Computed values

Sn2Ge5Si5 in Pm, P substituting for Si (site 3 of 5), 1 in 10 | DFT (PBEsol) | cell parameter a 7.030 angstrom | lattice constant b 4.048 angstrom | length of lattice vector c 9.888 angstrom | doped-site bond distance d_avg, averaged over the 4 nearest neighbours 2.526 angstrom | change in average atomic volume -0.149 %
Pt1 S4 Zr1 in P3m1, chlorine-on-sulfur substitution (site 2 of 4), 2.78% Cl | PBE+D3(BJ) | cell parameter a 3.584 angstrom | length of lattice vector c 10.98 angstrom | doped-site bond distance d_avg, averaged over the 3 nearest neighbours 2.679 angstrom | change in average atomic volume -0.019 %
Cl3 Fe1 Rb1 in P6_3/mmc | DFT (r2SCAN) | cell parameter a 7.113 angstrom | length of lattice vector c 5.882 angstrom | D_calc 3.191 g/cm3 | average distance from each atom to its closest neighbor 2.692 angstrom | smallest interatomic separation 2.475 angstrom [measured: a = 7.06, c = 6.02 Å (CsNiCl3 type)]
Cu6 Ni1 in C2/m | DFT (r2SCAN) | cell parameter a 8.351 angstrom | lattice constant b 2.527 angstrom | length of lattice vector c 7.526 angstrom | D_calc 9.242 g/cm3 | average distance from each atom to its closest neighbor 2.499 angstrom | angle between the a and c axes of the conventional cell 95.55 deg
ThCr2Si2-type BaRu2As2 in I4/mmm | DFT (PBEsol) | cell parameter a 4.142 angstrom | length of lattice vector c 12.06 angstrom [measured: a = 4.152, c = 12.25 Å (ThCr2Si2-type tetragonal, 300 K, powder XRD)]
C4 Hf1 Zr3 in Cmmm, titanium-on-hafnium substitution, under -2.4% of biaxial strain in the (110) plane, 1 in 4 | DFT (PBEsol) | cell parameter a 6.423 angstrom | lattice constant b 6.639 angstrom | length of lattice vector c 4.542 angstrom | doped-site bond distance d_avg, averaged over the 6 nearest neighbours 2.258 angstrom | change in average atomic volume -0.526 %
Al1 Au1 C2 N4 in C2/m, boron-on-carbon substitution, 16.7% B | DFT (PBE) | cell parameter a 9.842 angstrom | lattice constant b 3.124 angstrom | length of lattice vector c 6.331 angstrom | doped-site bond distance d_avg, averaged over the 2 nearest neighbours 1.343 angstrom | change in average atomic volume -1.479 %
MnNi3, (111) film, about 8 Å thick | DFT (PBEsol) | cell parameter a 4.956 angstrom | average distance from each atom to its closest neighbor 2.446 angstrom | vertical height h between the lowest and highest atoms 6.205 angstrom
Co1 Cu1 in P-6m2 | DFT (PBEsol) | cell parameter a 2.454 angstrom | length of lattice vector c 4.175 angstrom
HfTi2N3 in P-3m1, Zr substituting for Hf, 1 in 4 | DFT (r2SCAN) | cell parameter a 3.087 angstrom | length of lattice vector c 7.474 angstrom | doped-site bond distance d_avg, averaged over the 6 nearest neighbours 2.241 angstrom | change in average atomic volume 0.324 %
PdSe2 in Pa-3, Sb substituting for Se, 6.25% Sb | DFT (PBEsol) | cell parameter a 6.173 angstrom | doped-site bond distance d_avg, averaged over the 4 nearest neighbours 2.628 angstrom | change in average atomic volume 1.074 %
Mg2 S3 Se3 Sn1 Zn3 in P31m | DFT (PBE) | cell parameter a 6.963 angstrom | length of lattice vector c 7.066 angstrom | D_calc 3.898 g/cm3 | average distance from each atom to its closest neighbor 2.477 angstrom | smallest interatomic separation 2.374 angstrom
Ir3SnO8 in P2/m | DFT (PBEsol) | cell parameter a 4.553 angstrom | lattice constant b 3.176 angstrom | length of lattice vector c 9.088 angstrom
Ga3 Te4 in Fd-3m, zinc-on-gallium substitution (4-fold site), 16.7% Zn | DFT (r2SCAN) | cell parameter a 11.68 angstrom | doped-site bond distance d_avg, averaged over the 4 nearest neighbours 2.656 angstrom | change in average atomic volume -1.339 %
Al1 In1 Sb2 in P3m1 | DFT (r2SCAN) | cell parameter a 4.486 angstrom | length of lattice vector c 7.403 angstrom | D_calc 4.958 g/cm3 | average distance from each atom to its closest neighbor 2.719 angstrom | smallest interatomic separation 2.681 angstrom
Hf1 O4 Sn1 in I4_1/amd | DFT (PBE) | cell parameter a 6.828 angstrom | length of lattice vector c 6.870 angstrom | D_calc 7.490 g/cm3 | average distance from each atom to its closest neighbor 1.984 angstrom | smallest interatomic separation 1.956 angstrom
Ge1 Pd6 Si2 in P3 | DFT (PBEsol) | cell parameter a 6.550 angstrom | length of lattice vector c 3.429 angstrom
Cu2 Ga1 O4 Sc1 in P-3m1, cadmium-on-gallium substitution, 1 in 4 | DFT (r2SCAN) | cell parameter a 3.153 angstrom | length of lattice vector c 11.37 angstrom | doped-site bond distance d_avg, averaged over the 6 nearest neighbours 2.244 angstrom | change in average atomic volume 3.661 %
C6 Ge1 Si3 in Cm, gallium-on-silicon substitution (site 3 of 3), 16.7% Ga | DFT (PBE) (remark: doubtful) | cell parameter a 16.31 angstrom | lattice constant b 2.804 angstrom | length of lattice vector c 4.514 angstrom | doped-site bond distance d_avg, averaged over the 2 nearest neighbours 2.067 angstrom
Ge2 Si1 Sn1 in R3m | DFT (PBEsol) | cell parameter a 4.121 angstrom | length of lattice vector c 20.27 angstrom | D_calc 4.882 g/cm3 | average distance from each atom to its closest neighbor 2.464 angstrom | minimum pair distance r_min (H atoms omitted) 2.396 angstrom
Mo1 Se1 Te1 in P-3m1, arsenic-on-selenium substitution, 1 in 8 | rev-vdW-DF2 | cell parameter a 3.429 angstrom | length of lattice vector c 13.38 angstrom | doped-site bond distance d_avg, averaged over the 3 nearest neighbours 2.537 angstrom | change in average atomic volume -0.752 %
Hf1 Li2 Mo1 O6 in R3, vanadium-on-molybdenum substitution, 1 in 4 | DFT (PBE) | cell parameter a 5.188 angstrom | length of lattice vector c 13.92 angstrom | doped-site bond distance d_avg, averaged over the 6 nearest neighbours 1.919 angstrom | change in average atomic volume -0.648 %
C15 ZrZn2, tantalum-on-zirconium substitution, 1 in 8 | DFT (PBEsol) | cell parameter a 7.253 angstrom | doped-site bond distance d_avg, averaged over the 16 nearest neighbours 3.011 angstrom | change in average atomic volume -1.354 %
Ge1 O8 Si2 Sn1 in Cmm2 | DFT (PBE) | cell parameter a 6.205 angstrom | lattice constant b 6.349 angstrom | length of lattice vector c 5.808 angstrom
Al2 C4 Ta3 Ti3 in P3m1, hafnium-on-titanium substitution (site 3 of 3), 1 in 12 | DFT (r2SCAN) | cell parameter a 3.113 angstrom | length of lattice vector c 18.76 angstrom | doped-site bond distance d_avg, averaged over the 3 nearest neighbours 2.192 angstrom | change in average atomic volume 0.780 %
Ge7 Si3 in R3m | DFT (PBE) | cell parameter a 4.011 angstrom | length of lattice vector c 49.12 angstrom
ScCu2AlO4 in C2/m | DFT (PBEsol) | cell parameter a 11.41 angstrom | lattice constant b 3.025 angstrom | length of lattice vector c 5.293 angstrom
Mo1 S4 Ta1 in P-6m2, antimony-on-molybdenum substitution, 1 in 4 | PBE+D3(BJ) | cell parameter a 3.305 angstrom | length of lattice vector c 11.90 angstrom | doped-site bond distance d_avg, averaged over the 6 nearest neighbours 2.564 angstrom | change in average atomic volume 4.027 %
Ni in I4/mmm, under +1.5% of biaxial strain in the (001) plane | DFT (PBE) | cell parameter a 2.525 angstrom | length of lattice vector c 3.453 angstrom
Cd5 Se4 Te1 in Cm, silver-on-cadmium substitution (next to 4 Se), 1 in 15 | DFT (PBEsol) | cell parameter a 7.534 angstrom | lattice constant b 21.76 angstrom | length of lattice vector c 4.338 angstrom | doped-site bond distance d_avg, averaged over the 4 nearest neighbours 2.591 angstrom | change in average atomic volume -0.843 %
B4 Sc1 Ta1 in Pmmm | DFT (PBEsol) | cell parameter a 3.084 angstrom | lattice constant b 3.358 angstrom | length of lattice vector c 5.358 angstrom
HfTa4C5 in R-3m | DFT (r2SCAN) | cell parameter a 3.180 angstrom | length of lattice vector c 38.87 angstrom